DFT results

A neutral vacant Ge site (VGe) (next to 2 S and 4 Se) in ordered Sn$_{0.4}$Ge$_{0.6}$S$_{0.4}$Se$_{0.6}$ in Cm (30-site supercell) was studied in HSE06, where its theoretical widest gap near the Fermi level equals 0.277 eV and its theoretical gap between filled and empty levels equals 0.000 eV.
Within HSE03, TiSn3S8 in P3m1 is found to have a theoretical widest gap near the Fermi level of 1.184 eV and a theoretical gap between filled and empty levels of 1.184 eV.
In substituting for Ge in Ba2GeP2 in P21/c (1 in 8) was studied in GW (G0W0 from r²SCAN) (remark: doubtful), where its theoretical widest gap near the Fermi level equals 0.594 eV and its theoretical gap between filled and empty levels equals 0.594 eV.
Within HSE12s, a Ni atom occupying a Zn lattice site (NiZn) in ilmenite-type ZnTiO$_3$ (site fraction 1/8) is found to have a theoretical widest gap near the Fermi level of 5.162 eV, a theoretical gap between filled and empty levels of 5.162 eV, a net spin moment of the cell of 2 μB and a largest spin moment on one atom of 1.804 μB. Experiment gives undoped ZnTiO3 (R-3) a band gap of 3.1 eV.
Within AM05, Lu substituting for Sc in a sheet of ScI3 (1 in 8) is found to have a theoretical widest gap near the Fermi level of 2.251 eV and a theoretical gap between filled and empty levels of 2.251 eV.
Within GW (G0W0 from PBEsol), Cd$_2$ZnS$_3$ in P6$_3$mc is found to have a theoretical widest gap near the Fermi level of 2.107 eV and a theoretical gap between filled and empty levels of 2.107 eV.
Within HSE06, a neutral selenium-on-sulfur antisite (site 2 of 2) in a sheet of Sb2SSeTe (20-atom host supercell) is found to have a theoretical widest gap near the Fermi level of 0.870 eV and a theoretical gap between filled and empty levels of 0.870 eV.
MgGaAlO4 in Cm was studied in DD-PBE0, where its theoretical widest gap near the Fermi level equals 6.758 eV and its theoretical gap between filled and empty levels equals 6.758 eV.
Neutral antisite Cd on the Sb sublattice (CdSb) in CdSbSe$_2$I in C2/m (30-site supercell) was studied in vdW-DF3-opt2, where its theoretical widest gap near the Fermi level equals 1.291 eV and its theoretical gap between filled and empty levels equals 0.000 eV.
ordered Mg$_{0.25}$Cd$_{0.75}$Te in Pm was studied in HSE06, where its theoretical widest gap near the Fermi level equals 1.958 eV and its theoretical gap between filled and empty levels equals 1.958 eV.
Within MS0, a K atom occupying a Cs lattice site (KCs) in Cs$_2$CoS$_2$F in P$\bar{3}$m1 (site fraction 1/8) is found to have a theoretical widest gap near the Fermi level of 1.664 eV and a theoretical gap between filled and empty levels of 1.664 eV.
Sr$_2$HfSnO$_6$ in I4/m was studied in mBJ, where its theoretical widest gap near the Fermi level equals 5.685 eV and its theoretical gap between filled and empty levels equals 5.685 eV.
Within HISS, Ba$_2$YInSe$_5$ in P2$_1$ is found to have a theoretical widest gap near the Fermi level of 2.446 eV and a theoretical gap between filled and empty levels of 2.446 eV. When Ba2YInSe5 (Cmc21) is measured, the band gap is 2.31 eV (powder, diffuse reflectance).
Within HSE06, a Zn substitutional on Be (Zn_Be) in SnAg2BeSe4 in I-42m (1 in every 4 substituted) is found to have a theoretical widest gap near the Fermi level of 0.741 eV and a theoretical gap between filled and empty levels of 0.741 eV.
Hf substituting for Zr in Rb2ZrCl4Br2 in I4/m (1 in 4) was studied in SCAN0, where its theoretical widest gap near the Fermi level equals 5.502 eV and its theoretical gap between filled and empty levels equals 5.502 eV. Measurements on undoped Rb2ZrCl4Br2 (alloy, Fm-3m) find an optical gap of 3.78 eV (optical band gap).
A Re atom occupying a Zn lattice site (ReZn) in ZnGa$_2$O$_4$ spinel (site fraction 1/4) was studied in HSE06, where its theoretical widest gap near the Fermi level equals 3.224 eV and its theoretical gap between filled and empty levels equals 0.000 eV.